First-principles data

| compound | symmetry | observed | method | r2SCAN Reuss-averaged bulk modulus at 300 K [GPa] |
|---|---|---|---|---|
| CaCu3Ti4O12 | Im-3 | bulk modulus 212 GPa (powder, energy-dispersive X-ray diffraction to 46 GPa at room temperature) | r²SCAN, Reuss's bound at 300 K | 216.7 |
| cubic Ni3Cu | Pm-3m, no. 221 | - | r²SCAN, Reuss's bound at 300 K | 193.9 |
| tetragonal Ag2ZnSiTe4 | I-4, no. 82 | - | r²SCAN, Reuss's bound at 300 K | 45.0 |
| InSnO2 | R-3m | - | r²SCAN+rVV10, Reuss's bound at 300 K | 118.1 |
| Cu3Ti-type Cu3Sn | - | bulk modulus 113.8 GPa (ultrasonic pulse-echo) | r²SCAN, Reuss's bound at 300 K | 111.9 |
| tetragonal Rh2NbGa | I4/mmm, no. 139 | - | r²SCAN+rVV10, Reuss's bound at 300 K | 228.4 |
| tetragonal ZnGa2SiAs4 | I-42m, no. 121 | - | r²SCAN+rVV10, Reuss's bound at 300 K | 75.1 |
| rhombohedral La6UO12 | R-3, no. 148 | - | r²SCAN, Reuss's bound at 300 K | 122.1 |